r2SCAN+D3(BJ) gives Au2AgAl [P4/mmm] a volume of 16.4 Å³ per atom.
r2SCAN predicts that PbB$_{2}$HfSe$_{6}$ [R$\bar{3}$, #148] has a formation energy of -0.56 eV per atom.
r2SCAN predicts that Sn$_{2}$Mo$_{3}$V$_{3}$ [R32, #155] has a volume of 15.7 Å³ per atom.
As measured, AlTa3C2 (P63/mmc) at ambient pressure has a volume of 13.18 Å³/atom (293 K, diffraction). TM gives AlTa$_{3}$C$_{2}$ MAX phase (pressurized to 4 GPa) a volume of 12.9 Å³ per atom.